DFT results

HSE06@PBE predicts that In2Si2O7 (space group C2/m) (+3% biaxial strain in the (100) plane, other dimensions held) has a calculated minimum direct band gap of 4.410 eV. WC gives L10 iron platinum (space group P4/mmm) a density of states within about 0.2 eV of the Fermi energy of 0.638 states/eV per atom, an average band velocity magnitude at E_F of 5.086 10⁵ m/s, a spin polarization P close to the Fermi level of -36.25 % and a max. atomic spin moment m_s of 2.822 μ_B. As measured, it has an ordered moment of 2.8 μB (for Fe, by neutron diffraction, on a bulk sample). PW91 predicts that monoclinic HFeO2 (space group C2/c) has a magnetic moment per atom of 0.00 Bohr magnetons per atom. DFT-PBE predicts that hexagonal NaO (sodium peroxide) (space group P-62m) has a static dielectric constant κ of 6.1. PBE+U gives kieserite-type H2CoSeO5 (-3% biaxial strain in the (001) plane) a max. atomic spin moment m_s of 2.715 μ_B. DFT-r2SCAN predicts that gamma-copper(I) bromide (+3% biaxial strain in the (001) plane) has a strain-induced change in total energy of 3.648 meV per atom and a ⟨σ_∥⟩ (tension positive) of 0.861 GPa. PET-OMat-S (machine-learned potential) gives monoclinic MnNbGe2 (space group P2_1) a mean atomic volume of 15.9 Å^3/atom. DFT-PBEsol gives PbSnS2 (space group R-3m) a density ρ of 6.563 g/cm^3, an average nearest-neighbor distance of 2.894 angstrom, a lattice parameter a of 4.117 angstrom, a length of lattice vector c of 20.17 angstrom and an average nearest-neighbor distance at the 6-coordinate S site of 2.911 angstrom. Experiment gives PbSnS2 (teallite, Pnma) a density of 6.501 g/cm³.